DFT results

| Crystal | Space group | Case | Functional | Remark | Result | experiment |
|---|---|---|---|---|---|---|
| Co5Pt3SiGe3 | P3m1 | - | PBEsol | - | ΔHf -0.3 eV atom⁻¹ | - |
| Au2AsPO8 | C2 | (001) biaxial strain, ε = +1.5% | HSE06@PBE | - | computed direct band gap 3.496 eV | - |
| Pb2ZrNbO6 | P4/mmm | - | LAK | doubtful: it includes the strain energy of another functional's geometry | ΔHf -2.5 eV atom⁻¹ | - |
| tetragonal perovskite KNbO3 | - | -2.25% strain along [110], no Poisson relaxation | PBEsol | - | frequency of the lowest Γ-point optical mode (negative values denote imaginary frequencies) 48.35 cm⁻¹; ε∞ (isotropic average) 5.678; n∞ (orientational average) 2.383 | unstrained KNbO3 (Amm2): electronic permittivity = 4.69, refractive index = 2.3 |
| Ga4Al3N7 | R3m | - | PBEsol | - | CBM effective mass 0.22 m_e | - |
| AlPS4 | I-4 | - | TPSS | - | ΔHf -0.6 eV atom⁻¹ | - |
| PbMg2I6 | R3m | - | LDA | - | computed direct band gap 2.683 eV | - |
| InSbSe2Te | - | 2D slab | PBE | - | computed bandgap energy 0.6 eV | - |
| ordered PbZr0.5Hf0.5O3 | P4mm | - | SevenNet-l3i5 (machine-learned potential) | - | cell volume per atom 15 A^3/atom | - |
| PbSnP2 | R3m | (0001) biaxial strain, ε = +3% | PBE+D3(BJ) | - | a-axis lattice constant 4.140 Å; lattice parameter c 25.82 Å; mass density 5.042 g/cm³; mean nearest-neighbour (NN) spacing 2.583 Å; shortest P–X distance (X in the first shell) 2.492 Å; longest P–X distance (X = first-shell neighbor) 2.733 Å | - |
| α-NiS | P63/mmc | (0001) biaxial strain, ε = +1.2% | r2SCAN | - | frequency of the lowest Γ-point optical mode (negative values denote imaginary frequencies) 84.42 cm⁻¹ | - |
| Bi2O2Se | I4/mmm | - | PBE | - | cell volume per atom 19 A^3/atom | volume = 18.49 Å³/atom (diffraction) |
| SrSn3 | Pm-3m | - | PBEsol | doubtful | mean density of states in a window of roughly ±0.2 eV centred on EF 0.336 states/eV per atom; mean Fermi velocity ⟨vF⟩ 5.150 10⁵ m/s | - |
| CuFeZr2O6 | R3 | - | PBE+U | - | maximum site-projected spin moment 4.159 μ_B | - |
| ordered Nb1.5Ta1.5Al | Pmm2 | - | PET-MAD-S 1.6 (machine-learned potential) | - | ΔHf -0.2 eV atom⁻¹ | - |
| ordered PbS0.5Se0.5 | R-3m | - | PBEsol | - | computed direct band gap 0.185 eV | PbS0.5Se0.5 (alloy, Fm-3m): band gap = 0.33 eV (300 K) |
| ordered MoSe0.5Te1.5 | P3m1 | - | PBEsol | doubtful: it includes the strain energy of another functional's geometry | ΔHf -0.4 eV atom⁻¹ | - |
| HfMo3N4 | P2/m | - | PBE | - | cell volume per atom 11 A^3/atom | - |
| Sc2InAlN4 | Pmmm | - | PET-MAD-S 1.6 (machine-learned potential) | - | arithmetic mean of the Voigt and Reuss shear moduli 149.2 GPa; Young's modulus E in the Hill approximation 359.5 GPa; Hill-averaged Poisson ratio 0.205; longitudinal sound speed in the polycrystalline material 8.581 km s⁻¹; transverse elastic wave velocity in the polycrystal 5.226 km s⁻¹; ΘD (elastic) 774.3 K | - |
| HfTi2NbSi8 | Amm2 | +4.5% biaxial strain in the (001) plane | SevenNet-l3i5 (machine-learned potential) | - | cell volume per atom 16 A^3/atom | - |
| ordered Hf0.25Zr0.75N | C2/m | - | PET-OMat-S (machine-learned potential) | - | cell volume per atom 12 A^3/atom | - |
| HfNbN2 | Pmmn | - | PET-OMat-S (machine-learned potential) | - | K0 286 GPa | - |
| PtNiGe2 | Pmn21 | -3% [010] uniaxial strain | PBEsol | - | computed bandgap energy 0.0 eV | - |
| SrNi3Mn4O12 | Im-3 | - | PBE+U | - | cell volume per atom 10 A^3/atom | - |